Computed values

BaZrP2O8 in P-3m1; SCAN; computed minimum direct band gap: 4.633 eV
Mg4ZnCdS6 in C2/m, external pressure of 10 GPa; r²SCAN; volume: 16.2 Å³/atom
HfPt8 in I4/mmm; r²SCAN+SOC; volume: 15.6 Å³/atom
CuAlSnS4 in I-4; PBEsol; computed minimum direct band gap: 1.008 eV
tungsten(VI) oxytetrafluoride in I4; r²SCAN+rVV10; enthalpy of formation: -2.81 eV per atom [measured: WOF4 (C2/m): formation enthalpy -1407 kJ/mol, or -2.43 eV/atom (298 K)]
W2AlC in P63/mmc, lattice parameters set to Ti2AlC values; r²SCAN; phonon-induced electrical resistivity parallel to the basal plane at 300 K: 33.95 micro-ohm cm; phonon-limited resistivity along the c axis at 300 K: 66.16 micro-ohm cm; electron-phonon mass enhancement parameter λ: 0.899; electronic mean free path at T = 300 K: 2.936 nm
rubidium zinc chloride in I4/mmm; r²SCAN; calculated density: 3.163 g/cc; mean nearest-neighbour (NN) spacing: 2.696 angstrom; a-axis length: 4.989 angstrom; length of lattice vector c: 15.95 angstrom; average distance from the Zn site to its 6 nearest neighbors: 2.472 angstrom
InGaP2 in Cmmm; LDA (remark: doubtful: it includes the strain energy of another functional's geometry); mixing energy relative to GaP and InP in the P42/mnm structure: 15.18 meV atom⁻¹
SrNbNO2 in P4mm, +3% shear deformation between [100] and [001]; QSGW; computed minimum direct band gap: 4.170 eV [measured: unstrained SrNbNO2 (perovskite, I4/mcm): band gap 1.8 eV (powder, UV-vis diffuse reflectance spectroscopy)]
Hf2GaAl3 in R-3m; PBEsol; enthalpy of formation: -0.46 eV per atom
In2SbTe in P4/mmm, on the lattice of Sc2SbTe; PBEsol; DOS within ~0.2 eV of EF: 0.271 states/eV per atom; mean magnitude of the group velocity on the Fermi surface: 11.51 10⁵ m/s
Ba2MgCdGa6 in C222; HSE06; bulk modulus B0: 47 GPa
TiNbPd2 in P4/mmm; r²SCAN+SOC; enthalpy of formation: -0.39 eV per atom
KNa2Au3P2 in R-3m, +3% shear deformation between [1-100] and [0001]; HSE06 (remark: without LO-TO splitting); top zone-centre optical mode: 360 cm⁻¹
In2Al5As4P3 in R3m; SCAN+rVV10; computed bandgap: 1.03 eV
MgGa2Se2STe in P1; PET-OMat-S (machine-learned potential); bulk modulus B0: 31 GPa
Sr2TeF2 in I4/mmm; PBEsol; lowest q = 0 optical phonon frequency ν_opt (minus sign if imaginary): 84.22 cm⁻¹; average lattice thermal conductivity at 300 K: 3.941 W m⁻¹ K⁻¹; lattice contribution to the thermal conductivity normal to the c axis at 300 K: 4.491 W m⁻¹ K⁻¹; lattice thermal conductivity (κxx + κyy + κzz)/3 at 300 K with one isotope per element: 3.989 W m⁻¹ K⁻¹
In2Ga2S3Te in Cm; r²SCAN+D3(BJ); hole effective mass (harmonic mean over directions): 0.366 m₀; highest phonon frequency at q = 0 for the cell used in the calculation: 331.9 cm⁻¹
ZnP2 in I4122; GW (G0W0@PBEsol); computed minimum direct band gap: 2.538 eV [measured: ZnP2 (P41212): smallest direct gap 2.46 eV (optical spectra)]
V2MoN3 in R32; PBEsol; DOS within ~0.2 eV of EF: 0.403 states/eV per atom; shear modulus (VRH average): 262.4 GPa; Young's modulus E in the Hill approximation: 636.5 GPa; single-crystal elastic constant C11: 690.8 GPa; single-crystal elastic constant C12: 181.6 GPa; single-crystal elastic constant C13: 175.1 GPa
Pb2Te3 in R-3m; rVV10; lowest q = 0 optical phonon frequency ν_opt (minus sign if imaginary): 40.15 cm⁻¹
HgAlInSe4 in I-4; PET-OMAD-S (machine-learned potential); elastic-constant Debye temperature TD: 188.1 K
Sn5Si7 in Cm; r²SCAN; enthalpy of formation: 0.25 eV per atom
Pt3CdO6 in Cmmm; HSE06; computed bandgap: 1.19 eV
Rb2Ag2ThO4 in C2/m; r²SCAN+D4 (remark: without LO-TO splitting); top zone-centre optical mode: 629 cm⁻¹
AlNbO4 in F-43m; r²SCAN; volume: 23.6 Å³/atom
CdCu2SiSe4 in I-42m; MACE-MPA-0 (machine-learned potential); enthalpy of formation: -0.39 eV per atom
NbAg2Cu in P4/mmm; SOGGA (remark: doubtful); enthalpy of formation: 0.52 eV per atom
BaCaZn2Ge2 in P-3m1; PBEsol; DOS within ~0.2 eV of EF: 0.208 states/eV per atom; shear modulus (VRH average): 34.74 GPa; Young's modulus E in the Hill approximation: 84.16 GPa; single-crystal elastic constant C11: 123.8 GPa; single-crystal elastic constant C12: 24.19 GPa; single-crystal elastic constant C13: 34.11 GPa
Rb2LiZrOF5 in I4mm; HSE06; volume: 15.7 Å³/atom
ZnScS2 in R-3m; HSE06 (remark: without LO-TO splitting); top zone-centre optical mode: 318 cm⁻¹
In2AlBN4 in I-4, +2% [110] uniaxial strain, lateral dimensions fixed; PBEsol+D3(BJ); strain energy: 4.823 meV atom⁻¹; uniaxial normal stress (compression negative): 6.775 GPa